DFT results

| Formula | Space group | Case | Functional | Remark | Result | observed |
|---|---|---|---|---|---|---|
| GaAlO$_{2}$Cl$_{2}$ | Pmm2, #25 | - | optB88-vdW | without LO-TO splitting | highest optical phonon frequency at Γ 753 1/cm | - |
| AlRu$_{4}$Nb$_{3}$ | I4/mmm, #139 | - | SevenNet-0 (machine-learned potential) | - | ΔE$_{f}$ -0.40 eV per atom | - |
| ScGe | P21/m | - | DFT (LDA) | - | DOS within ~0.4 eV of E$_{F}$ 0.505 states/eV per atom | - |
| InSeI | C2/m, #12 | - | HSE06+D3 | doubtful: two programs disagree under rVV10 | lattice constant a 16.00 Å | - |
| ScBa$_{2}$O$_{3}$F | P4/nmm, #129 | -1.6% uniaxial strain along [001] | hybrid DFT (HSE06) | - | lattice constant a 4.151 Å; lattice parameter c 13.48 Å; density 5.528 g/cc; mean nearest-neighbor separation 2.270 Å; min. O–1NN distance 1.982 Å; longest O–neighbour distance in the first coordination sphere 2.095 Å | - |
| TiWHf$_{2}$Si$_{4}$ | Pmm2, #25 | on the lattice of Nb2WTiSi4 | DFT (LDA) | - | DOS within ~0.2 eV of E$_{F}$ 0.705 states/eV per atom | - |
| GaPtBa | P6$_{3}$/mmc, #194 | - | MS2 | doubtful | DOS within ~0.2 eV of E$_{F}$ 0.664 states/eV per atom | - |
| hexagonal-diamond Ge | P63/mmc | +4.5% shear strain between [0001] and [11-20] | hybrid DFT (HSE06) | - | calculated minimum direct band gap 0.212 eV | - |
| Ru$_{5}$Mo$_{3}$ | P-6m2, #187 | - | DFT (PBEsol) | - | lowest optical phonon frequency at Γ (imaginary shown as negative) 58.74 1/cm; phonon-limited basal-plane resistivity at 300 K 16.10 micro-ohm cm; c-axis ρ$_{e}$-ph at 300 K 31.98 micro-ohm cm; λ$_{ep}$ 0.711; electron mean free path at 300 K 4.212 nm | - |
| BSi$_{2}$P | I-42d, #122 | +2.4% uniaxial strain along [100] | DFT (r2SCAN) | - | elastic strain energy 5.547 meV atom⁻¹; uniaxial stress (tension positive) 4.979 GPa | - |
| ZrHf$_{2}$SSe$_{5}$ | Cm, #8 | +1% biaxial strain in the (001) plane | HSE06+D3 | without LO-TO splitting | highest optical phonon frequency at Γ 293 1/cm | - |
| CsK2Cl3 | P-3m1 | on the lattice of CsK2Br3 | DFT (PBEsol) | without LO-TO splitting | highest optical phonon frequency at Γ 148 1/cm | - |
| AgSn2 | I4/mcm | - | r²SCAN-L | - | V/N 24.1 Å3/atom | - |
| AuInGe2O6 | R3 | - | DFT (r2SCAN) | - | DOS within ~0.2 eV of E$_{F}$ 0.247 states/eV per atom | - |
| In$_{4}$AgAu | P4/mmm, #123 | - | DFT (r2SCAN) | - | lattice constant a 4.666 Å; lattice parameter c 6.569 Å; density 8.873 g/cc; mean nearest-neighbor separation 2.852 Å | - |
| CuAcSeO$_{6}$ | P312, #149 | - | hybrid DFT (HSE06) | - | lowest optical phonon frequency at Γ (imaginary shown as negative) 104.2 1/cm | - |
| ZnSe | - | +3% uniaxial strain along [001], other dimensions held | SOGGA | doubtful | average electronic part of the relative permittivity 7.531; isotropically averaged refractive index n(λ → ∞) 2.744 | unstrained ZnSe (F-43m): electronic permittivity 5.7, refractive index 2.41 (mid-infrared) |
| TiCu$_{3}$LiTe$_{4}$ | P-43m, #215 | - | WC | - | V/N 24.2 Å3/atom | - |
| RuNi2Al3 | P4/mmm | - | PET-OMAD-S (machine-learned potential) | - | stiffness matrix element C44 105.6 GPa; Voigt-Reuss-Hill Poisson ratio ν$_{VRH}$ 0.280; longitudinal sound velocity v$_{l}$ (polycrystalline) 6.524 km/s; transverse elastic wave velocity in the polycrystal 3.605 km/s; Θ$_{D}$ (elastic) 518.5 K | - |
| SnGeSi | P3m1 | -2% biaxial strain in the (0001) plane | hybrid DFT (HSE06) | - | V/N 24.9 Å3/atom | - |
| InTlRb$_{2}$O$_{4}$ | P2/m, #10 | -1% biaxial strain in the (010) plane | TM | - | elastic strain energy 1.812 meV atom⁻¹; direction-averaged in-plane stress σ$_{ip}$ (positive for tension) -1.597 GPa | - |
| La4O2Te3S | Cm | - | DFT (PBEsol) | doubtful | average electronic part of the relative permittivity 8.629; isotropically averaged refractive index n(λ → ∞) 2.938 | - |
| FeTa$_{5}$ | Cmmm, #65 | - | DFT (r2SCAN) | - | lowest optical phonon frequency at Γ (imaginary shown as negative) 112.3 1/cm | - |
| Al$_{3}$Cu$_{3}$NbW | P4mm, #99 | - | hybrid DFT (HSE06) | - | calculated electronic band gap 0.00 eV | - |
| Ti$_{2}$W$_{2}$Si$_{3}$Ge | Pm, #6 | - | PET-OMAD-S (machine-learned potential) | - | incompressibility 168 GPa | - |
| Nb$_{2}$Ba$_{2}$O$_{7}$ | C2/m, #12 | +3% uniaxial strain along [010], other dimensions held | DFT (r2SCAN) | without LO-TO splitting | highest optical phonon frequency at Γ 885 1/cm | - |
| Ga$_{2}$ZnRu | P4/mmm, #123 | - | DFT (PBEsol) | - | DOS within ~0.2 eV of E$_{F}$ 0.511 states/eV per atom; Fermi-surface average of v$_{F}$ 4.823 10⁵ m/s; stiffness matrix element C11 187.2 GPa; stiffness matrix element C12 107.4 GPa; stiffness matrix element C13 160.0 GPa; stiffness matrix element C33 152.0 GPa | - |
| Nb3MoRu2 | Cmmm | +0.75% biaxial strain in the (001) plane | PET-MAD-S 1.6 (machine-learned potential) | - | V/N 16.3 Å3/atom | - |
| ZnHg$_{3}$SnTe$_{5}$ | R3m, #160 | - | PET-OMAD-S (machine-learned potential) | - | V/N 35.0 Å3/atom | - |
| VTe$_{2}$ | P-3m1, #164 | - | rVV10 | - | V/N 26.6 Å3/atom | VTe2 (C2/m): volume 24.47 Å³/atom (diffraction) |
| TiWSi$_{2}$ | P4mm, #99 | - | PET-OMAD-S (machine-learned potential) | without LO-TO splitting | highest optical phonon frequency at Γ 413 1/cm | - |
| Ga$_{2}$InBSb$_{4}$ | Pm, #6 | - | WC | doubtful: the average over energy may be far from the value at the Fermi level itself, and can even change the other way | DOS within ~0.2 eV of E$_{F}$ 0.047 states/eV per atom | - |